Calculated properties

1. ordered TlBr₀.₆I₀.₄ in No. 12: DFT (PBEsol) calculated E_gap 1.72 eV
2. ordered Ge₀.₅Si₀.₅O₂ in No. 65: DD-r2SCANH+SOC calculated E_gap 6.88 eV
3. chalcostibite CuSbS₂ in No. 62, +1% axial strain along [001] at fixed cross-section: DD-RSH-CAM calculated E_gap 1.69 eV [experiment: CuSbS2 (Pnma): optical gap = 1.4 eV (taken as an indirect edge, at an unstated temperature, by diffuse reflectance, on a powder)]
4. TlCdInI2Br4 in C2: DD-PBE0+SOC calculated E_gap 3.38 eV
5. NbAuAl in P63/mmc: HSE12 calculated E_gap 0.00 eV
6. AlNbO₄ in No. 13: DD-r2SCANH calculated E_gap 5.38 eV
7. KIBr₂ in No. 166: WC calculated E_gap 1.71 eV
8. CdIn₂SiAs₄ in No. 121: SG4 calculated E_gap 0.22 eV
9. AgSnSb in F-43m: LDA (VWN) calculated E_gap 0.00 eV
10. PdAuIn₂ in No. 123: hybrid DFT (HSE06) calculated E_gap 0.00 eV
11. Pb3CdS2Se2 in R3m, +1.2% shear strain between [11-20] and [1-100]: DD-r2SCANH calculated E_gap 1.11 eV
12. Y₂LaGaN in No. 123: DFT (r2SCAN) calculated E_gap 0.00 eV
13. MgCd2Hg3Te6 in P3m1: DFT (r2SCAN) calculated E_gap 0.26 eV
14. InGaAl₂N₄ in No. 38, (001)-plane biaxial strain: -1.5%, cell clamped out of plane: hybrid DFT (HSE06) calculated E_gap 3.04 eV
15. AuNi₂Sn in No. 123: PBEsol+DMFT calculated E_gap 0.00 eV
16. BeCu₂Cl₄ in No. 121, 16 GPa: r2SCAN+rVV10 calculated E_gap 3.34 eV
17. Sc₃AsS₂Se₄ in No. 8, uniaxial strain ∥ [010]: +1.5%: MS-PBEl calculated E_gap 1.06 eV
18. zinc-blende ZnSe in F-43m, +1.5% uniaxial strain along [001]: AM05 calculated E_gap 1.23 eV [experiment: unstrained ZnSe (F-43m): band gap = 2.58 eV (298 K)]
19. Mg₂SiS₄ in No. 227: DD-PBE0 calculated E_gap 2.52 eV
20. Cu₂ZnSiS₂Se₂ in No. 42, (001) in-plane biaxial strain of -1%: r2SCAN+D4 calculated E_gap 1.25 eV
21. MgPt₂In in No. 25: hybrid DFT (HSE06) calculated E_gap 0.00 eV
22. Si₃CGe₂ in No. 119, uniaxial strain ∥ [110]: -1.2%: GFN1-xTB (tight binding) calculated E_gap 0.00 eV
23. MgHg₂MnTe₄ in No. 115: hybrid DFT (HSE06) (remark: not the ground state) calculated E_gap 1.01 eV
24. GaAl5SbAs5 in P3m1, -1.5% biaxial strain in the (0001) plane: TPSSh calculated E_gap 0.96 eV
25. Cu in Fm-3m, +2% uniaxial strain along [001]: MS0 calculated E_gap 0.00 eV [experiment: unstrained Cu (Fm-3m): band gap = 0 eV (a metal, no gap)]
26. ordered Ga₀.₇₅Al₀.₂₅N in No. 121, -4.5% axial strain along [001] at fixed cross-section: B1WC calculated E_gap 3.78 eV [experiment: Ga0.75Al0.25N (alloy, amorphous): optical gap = 4.1 eV (film, from transmission cutoff near 300 nm, UV-visible transmission)]
27. LuFBr₂ in No. 71: r2SCAN+D3(BJ) calculated E_gap 4.21 eV
28. CuPt-ordered GaAlAs2 in R3m: hybrid DFT (HSE06) calculated E_gap 1.76 eV
29. ordered AlP₀.₈₇₅As₀.₁₂₅ in No. 156: hybrid DFT (HSE06) calculated E_gap 2.37 eV
30. SrPdO₃ in No. 12, (010) in-plane biaxial strain of +1%: optB86b-vdW calculated E_gap 1.34 eV
31. BaW2O6 in C2/m: OFR2 calculated E_gap 1.33 eV
32. Cd₄BeTe₅ in No. 160: AM05 calculated E_gap 0.86 eV